Calculated properties

According to r2SCAN+U+rVV10, Ca3Cu2O4Br2 in I4/mmm, tetragonal has an average volume per atom of 15.7 A^3/atom.
In experiments on UO2Br2·3H2O (P21/c), the volume is 14.55 Å³/atom (193 K, diffraction). According to r2SCAN+rVV10, UO2Br2·3H2O in P2_1/c, monoclinic has an average volume per atom of 13.9 A^3/atom.